Computed values

| Compound | Symmetry | System | Functional | Remark | Result |
|---|---|---|---|---|---|
| Ge$_6$Os$_7$Zr$_4$ | No. 229 | - | DFT-r2SCAN | - | computed E$_{gap}$ 0.00 eV |
| orthorhombic CaO$_3$Zr | No. 62 | - | DFT-HSE06 | - | computed E$_{gap}$ 5.64 eV |
| K$_2$MgO$_4$Sn | No. 82 | - | DFT-r2SCAN | - | magnetic moment per atom 0.00 μB/atom |
| GaTi$_6$Zn | No. 187 | - | DFT-r2SCAN | - | density ρ 5.40 g cm⁻³; decomposition energy (negative if stable) 18 meV atom⁻¹; E$_{coh}$ 4.27 eV atom⁻¹; D(E$_F$) 0.88 per eV per atom |
| Ba2CaWO6 | I4/m | - | a hybrid's calculation of manganese's light (HSE06 ΔSCF on r2SCAN+U's structure, scaled to measurement) | - | photon energy of Mn(II) emission 2.051 eV |
| AuPt$_7$ | No. 225 | He$_{\mathrm{i}}$ center | DFT-r2SCAN | - | binding energy E$_b$ of one inserted He atom -4.50 eV; relaxation volume of one He interstitial 11.0 Å^3; change in the cell's net magnetic moment due to a single helium interstitial 0.00 μB |
| Au$_3$Zr | No. 59 | (021) surface plane | DFT-PBEsol | - | E$_{vac}$ − E$_F$ 4.59 eV |
| Ag$_{24}$ClF$_7$S$_8$ | No. 146 | - | evGW0 | - | computed E$_{gap}$ 1.87 eV |
| Mo$_3$Ta | No. 225 | - | DFT-r2SCAN | - | mean atomic volume 16.1 Å3/atom |
| Ba$_5$Bi$_2$O$_2$ | No. 62 | - | DFT-r2SCAN | - | E$_f$ -1.91 eV atom⁻¹ |
| O$_4$TaZr | No. 14 | - | DFT-HSE06 | - | mean atomic volume 12.3 Å3/atom |
| AlBa$_2$CuF$_9$ | No. 4 | - | r2SCAN+U | the magnetic order is undecided | magnetic moment per atom 0.08 μB/atom |
| Be$_2$Se$_3$Zn | No. 9 | - | DFT-r2SCAN | - | shallow-donor binding energy in the hydrogenic effective-mass approximation 87.3 meV; effective donor Bohr radius a$_D$ 9.9 Å; ε$_{static}$ (point-charge screening) 8.3 |
| Cr36Al17C18 | P-6m2 | no spin | DFT-r2SCAN | - | E$_f$ -0.04 eV atom⁻¹ |
| Cr$_2$La$_3$N$_6$ | No. 139 | - | DFT-r2SCAN | - | mean atomic volume 13.5 Å3/atom |
| KS$_3$ScZn | No. 63 | - | DFT-r2SCAN | - | E$_f$ -1.66 eV atom⁻¹ |
| AsErSeZn | No. 129 | (104) surface plane | DFT-r2SCAN | - | E$_{vac}$ − E$_F$ 4.74 eV |
| Ba$_2$O$_8$Si$_3$ | No. 4 | (100) surface plane | DFT-r2SCAN | - | adsorption energy E$_{ads}$ of H$_2$O on a surface metal or metalloid cation -1.24 eV; adsorption energy E$_{ads}$ of NH$_3$ on a surface metal or metalloid cation -0.90 eV; relative energy of adsorption ΔE$_{ad}$(H$_2$O) − ΔE$_{ad}$(NH$_3$) at a surface metal or metalloid ion -0.34 eV |
| BaGeO$_5$Sn | No. 15 | - | DFT-r2SCAN | - | computed E$_{gap}$ 3.01 eV |
| Sr6CaSn(BO3)6 | R-3 | interstitial Cu | r2SCAN, against HSE06's band edges | - | donor level below the CBM 2.09 eV; depth of the deepest CTL from the closest band edge 2.09 eV; energy of the defect's acceptor level (E$_{VBM}$ = 0) 3.79 eV |
| Na2HgSiTe4 | I-42m | - | r2SCAN+rVV10 | - | mean atomic volume 29.2 Å3/atom |
| Ag$_8$CaCd$_3$Ga$_8$S$_{32}$Zn$_{12}$ | No. 1 | - | r2SCANh | - | mean atomic volume 21.4 Å3/atom |
| Co$_3$Ge$_2$ | No. 166 | (01-12) surface plane | DFT-r2SCAN | - | E$_{vac}$ − E$_F$ 4.63 eV |
| CuHg$_2$InS$_4$ | No. 82 | (103) surface plane | DFT-r2SCAN | - | surface formation energy 0.43 J m⁻² |